First-principles data

1. Ti4NiGaC2 in P-6m2: DFT (PBEsol) volume 12.6 Å³/atom
2. Cs3AuBr2 in I4/mmm: r²SCAN+rVV10 volume 46.6 Å³/atom
3. AlN in P4_2/mnm, under biaxial strain of +2% in the (110) plane: PET-MAD-S 1.6+D3(BJ) (machine-learned potential) volume 11.0 Å³/atom; vs expt.: unstrained AlN (P63mc): volume = 10.43 Å³/atom (diffraction)
4. LaYCN2O2 in P3m1: r2SCAN meta-GGA volume 15.3 Å³/atom
5. SnMg3O4 in P-4m2: AM05 volume 13.6 Å³/atom
6. La2SeO5 in Aem2, under 8 GPa: PET-OMAD-S (machine-learned potential) volume 14.9 Å³/atom
7. SrLa2S2H4 in I4/mmm: r2SCAN meta-GGA volume 17.6 Å³/atom
8. Mg4RhAu in P4/mmm: DFT (PBEsol) volume 17.5 Å³/atom
9. Mg4Sc4ZnCu in Cmmm: DFT (PBEsol) (remark: doubtful: it relaxed to a cell whose proportions differ from the given one's by over 8%) volume 20.6 Å³/atom
10. CaPtSi in P4/nmm: MACE-MPA-0 (machine-learned potential) volume 20.7 Å³/atom
11. zinc-blende CdS in F-43m: r2SCAN meta-GGA volume 25.5 Å³/atom; vs expt.: volume = 24.81 Å³/atom (diffraction)
12. TiAgZnGa in P4mm: optB86b-vdW volume 15.6 Å³/atom